Computed values

[r²SCAN] VMoC2 (R-3m): atomic volume = 9.6 Å³ per atom
[r2SCAN+rVV10] TlCaAl3Si5O16 (P-1): atomic volume = 13.8 Å³ per atom
[r²SCAN] Cs3Lu3HfO8 (P63/m): atomic volume = 18.4 Å³ per atom
[HSE] ordered CdTe0.5S0.5 (P-4m2): atomic volume = 30.1 Å³ per atom
[optB86b-vdW] Hf3Te2 (P4/mnc): atomic volume = 26.0 Å³ per atom
[r²SCAN] CaAgGe (Pnma): atomic volume = 21.5 Å³ per atom
[r2SCAN+rVV10] rhombohedral germanium(II) selenide (R3m): atomic volume = 22.9 Å³ per atom [lab value: GeSe (Pnma): volume = 22.57 Å³/atom (diffraction)]
[r²SCAN] Cu6AgAu5 (C2/m): atomic volume = 14.5 Å³ per atom
[HSE] Rb2CuAsSe4 (I-4): atomic volume = 30.4 Å³ per atom
[r2SCANh] Ag8MnGa6GeO8S8 (P1): atomic volume = 18.7 Å³ per atom
[r²SCAN] Ni4GaSi7 (I41/a): atomic volume = 13.1 Å³ per atom
[r2SCAN+U] tetragonal cupric chromite (I41/amd): atomic volume = 10.2 Å³ per atom [lab value: volume = 10.10 Å³/atom (293 K, diffraction)]